Computed values

Compound & Symmetry & System & measured & Theory & Remark & Result \\
\hline
In2BP2As & I-4m2 & (100) surface, 3.8 Å film & - & r2SCAN & - & ionization potential (IP) 4.47 eV \\
(11$\bar{2}$0)-oriented WC-type niobium(III) nitride surface & - & 8.9 Å thick & - & PBE & - & electronic DOS in a window of about ±0.2 eV centered on the Fermi energy 0.555 states/eV per atom \\
(11$\bar{2}$0)-oriented LiAgH$_{3}$ surface & R3c & 5.0 Å thick & - & PBE & - & γ$_{surf}$ 0.19 J m-2 \\
(001)-oriented CdAs surface & Pbca & 8.2 Å thick & - & r2SCAN & - & calculated smallest valence-to-conduction band gap at the same k-point 1.008 eV \\
W2Mo2Se3STe4 & - & sheet & - & PBE & - & E$_{f}$ -0.39 eV/atom \\
GaInAsBi & R3m & (11-20) surface, 6.7 Å film & - & PBEsol & - & ionization potential (IP) 4.43 eV \\
CuGaTi$_{2}$O$_{6}$ & R3 & substitutional Sn on the Ga site, 1 of 4 replaced & - & PBE & - & substitution energy 1.66 eV \\
Ti$_{3}$CN$_{2}$ & P$\bar{1}$ & substitutional As on the N site (site 3 of 3), 1 of 12 replaced & - & r2SCAN & - & electronic DOS in a window of about ±0.4 eV centered on the Fermi energy 0.348 states/eV per atom \\
cubic SrF2 & Fm-3m & (111) surface, 16.9 Å film & SrF2 (Fm-3m): ionisation energy 10.96 eV (printed as work function, counted from valence band top) & rev-vdW-DF2 & - & ionization potential (IP) 7.86 eV \\
HfTaTe4 & P-3m1 & - & - & PBE+D3(BJ) & - & electronic DOS in a window of about ±0.4 eV centered on the Fermi energy 0.453 states/eV per atom \\
yttrium monoaluminate (YAlO$_{3}$) & - & (11$\bar{2}$0) surface slab, film thickness ~8 Å, plane indexed on the ordered lattice, S replacing the outermost O atoms & - & PBEsol & - & calculated smallest valence-to-conduction band gap at the same k-point 3.168 eV \\
(10$\bar{1}$0)-oriented w-boron nitride surface & - & 8.8 Å thick & - & MS2 & - & ionization potential (IP) 6.47 eV \\
clausthalite (lead monoselenide) & - & (001) face, 15.3 Å thick & - & LDA & - & ionization potential (IP) 4.68 eV \\
CsCl-type RuSi & Pm-3m & - & RuSi (phase not stated): formation enthalpy -15.9 kcal/mol, or -0.345 eV/atom (298 K) & PBEsol & - & E$_{f}$ -0.69 eV/atom \\
AuCuSn$_{2}$ & P$\bar{3}$m1 & - & - & MACE-MPA-0 (machine-learned potential) & - & cell volume per atom 21.5 A^3/atom \\
bismuthinite (bismuth sulphide) & Pnma & freestanding sheet, 2 monolayers & - & LDA & - & conduction band minimum below the vacuum level 4.75 eV \\
Fe$_{2}$NiB$_{3}$ & Cmcm & - & - & PBE & - & electronic DOS in a window of about ±0.4 eV centered on the Fermi energy 0.577 states/eV per atom; spin polarisation in the vicinity of the Fermi level -29.28 %; maximum spin magnetic moment on a single atom 1.262 μB \\
β-gallium monoselenide & - & - & smallest direct gap 1.97 eV (powder, diffuse reflectance) & PBE+D3(BJ) & - & calculated smallest valence-to-conduction band gap at the same k-point 0.838 eV \\
NaLaHf$_{2}$O$_{6}$ & I$\bar{4}$2m & - & - & MACE-MPA-0 (machine-learned potential) & - & E$_{f}$ -3.43 eV/atom \\
hafnium(IV) oxide (HfO$_{2}$) & - & (100) surface slab, thickness ≈ 10 Å, Se substituted for the outermost O & - & AM05 & - & conduction band minimum below the vacuum level 4.94 eV \\
(110)-oriented body-centered cubic elemental tantalum surface & - & 11.7 Å thick & - & rSCAN & - & electronic DOS in a window of about ±0.2 eV centered on the Fermi energy 1.270 states/eV per atom \\
(100)-oriented VWN$_{2}$ surface & Imm2 & 7.0 Å thick & - & vdW-DF-C09 & - & electronic DOS in a window of about ±0.2 eV centered on the Fermi energy 0.537 states/eV per atom \\
germanium(IV) selenide (GeSe$_{2}$) & P$\bar{3}$m1 & - & GeSe2 (orthorhombic): density 4.345 g/cm³ & rev-vdW-DF2 & - & length of lattice vector a 3.624 angstrom; unit-cell parameter c 6.055 angstrom; mass per unit volume 5.559 g/cm³; average nearest-neighbour interatomic distance 2.589 angstrom; average interlayer spacing 6.055 angstrom \\
CrAlO2Cl2 & Pmm2 & - & - & r2SCAN+rVV10 & - & net magnetic moment μ 0.50 μB/atom \\
Mo4GaS8 & F-43m & (001) surface, 4.8 Å film & - & r2SCAN+D3(BJ)-ATM & doubtful & conduction band minimum below the vacuum level 4.77 eV \\
(010)-oriented Ge$_{2}$STe surface & Cm & 11.9 Å thick & - & optB86b-vdW & doubtful: it includes the strain energy of another functional's geometry & γ$_{surf}$ 0.40 J m-2 \\
Zr$_{2}$Ga & I4/mcm & neutral Ga on the Zr site, 24-atom cell, Zr-rich growth conditions & - & r2SCAN & doubtful: it includes the strain energy of another functional's geometry & E$_{form}$ 2.43 eV \\
In$_{3}$GaN$_{4}$ & Pm & - & - & PBEsol & - & cell volume per atom 14.6 A^3/atom \\
HZn$_{2}$PO$_{5}$ & P$\bar{1}$ & substitutional Cu on the Zn site (site 1 of 2), 1 of 8 replaced & - & PBEsol+U & - & total spin magnetic moment of the cell 1 μB; maximum spin magnetic moment on a single atom 0.693 μB \\
Sb4SSe2Te3 & Cm & - & - & LDA & doubtful: it includes the strain energy of another functional's geometry & E$_{f}$ -0.20 eV/atom \\
rock-salt LuS & Fm-3m & (001) surface, 13.3 Å film & - & r2SCAN+D3(BJ)+SOC & - & electronic DOS in a window of about ±0.2 eV centered on the Fermi energy 0.357 states/eV per atom \\
Co5Pt4Pd & P4/mmm & Au substituting for Pt (site 1 of 2), 12.5% Au & - & PBEsol & - & length of lattice vector a 2.655 angstrom; unit-cell parameter c 18.38 angstrom; doped-site bond distance d$_{avg}$, averaged over the 12 nearest neighbours 2.659 angstrom; relative change in volume per atom 0.721 % \\